Simulation summary

compound & symmetry & system & functional & remark & result & experiment \\
\hline
Ga4Al2P3As3 & Cm & +2% uniaxial strain along [010] & DFT (PBE) & - & electron band mass 0.09 m_0 & - \\
BN & Fmm2 & ε_[010] = -1%, uniaxial & rev-vdW-DF2 & - & unit-cell edge length a 2.514 Å; b lattice parameter 6.531 Å; unit-cell edge length c 4.347 Å; theoretical density 2.309 g/cm^3; mean nearest-neighbor separation 1.450 Å; smallest first-neighbour distance of nitrogen 1.450 Å & unstrained BN (cubic (β), F-43m): density = 3480 kg/m³ \\
Mg5Zn2O7 & R-3m & ε_[11-20] = +4.5%, uniaxial & DFT (PBEsol) & - & average volume per atom 9.7 Å^3/atom & - \\
Ca5Mn2Bi6 & Pbam & - & DFT (PBE) & - & unit-cell edge length a 12.31 Å; b lattice parameter 14.39 Å; unit-cell edge length c 4.620 Å & - \\
2H-Si & - & (0001)-plane biaxial strain: -1.5% & DFT (PBEsol) & without LO-TO splitting & top zone-centre optical mode 517 1/cm & unstrained Si (4-layer polytype, P63/mmc): highest zone-centre phonon = 516 cm⁻¹ (powder, Raman at room temperature) \\
Cs6OCl4 & R-3c & - & HSE06@PBE & - & calculated bandgap energy 3.71 eV & - \\
ordered Ge2.5Si0.5N4 & I-4 & - & MACE-MPA-0 (machine-learned potential) & - & bulk modulus K 187 GPa & - \\
GeNi2O4 & I-42m & - & DFT (PBEsol) & doubtful: it includes the strain energy of another functional's geometry & heat of formation -0.95 eV atom⁻¹ & - \\
rutile TiO2 & P42/mnm & +2.4% uniaxial strain along [001] & DFT (PBE) & - & calculated minimum vertical band gap 1.758 eV & unstrained TiO2 (rutile, P42/mnm): smallest direct gap = 3.2 eV \\
ordered Cd0.25Zn0.75O & Cm & +2.25% biaxial strain parallel to (001), zero out-of-plane strain & DFT (PBE) & doubtful & strain-induced change in total energy 9.981 meV/atom & - \\
ordered Mg0.5Zn0.5O & R-3m & - & DFT (PBEsol) & - & calculated bandgap energy 2.55 eV & Mg0.5Zn0.5O (alloy): band gap = 4.5 eV (film, metastable solid solution) \\
ordered SnSSe0.5Te0.5 & P3m1 & (0001)-plane biaxial strain: -2% & r²SCAN+rVV10 & - & D(E) averaged from about 0.2 eV below to about 0.2 eV above EF 0.225 states/eV per atom & - \\
ordered Rb0.5Na0.5PbI3 & P4/mmm & - & r²SCAN+rVV10 & - & mh* (harmonic average over directions) 0.110 m_0 & - \\
ordered Sn0.25Ge0.375Si0.375 & P3m1 & 4 GPa & rev-vdW-DF2 & - & average volume per atom 23.7 Å^3/atom & - \\
ordered Cd0.5Zn0.5Se & R3m & - & r²SCAN+D3(BJ)-ATM & - & GH 20.45 GPa; modulus of elasticity (Hill average) 54.95 GPa; energy relative to the P-4m2 phase 12.89 meV/atom & - \\
cubic SrZrO3 & Pm-3m & - & DFT (PBEsol) & - & average volume per atom 14.1 Å^3/atom & SrZrO3 (Pnma): volume = 13.79 Å³/atom (diffraction) \\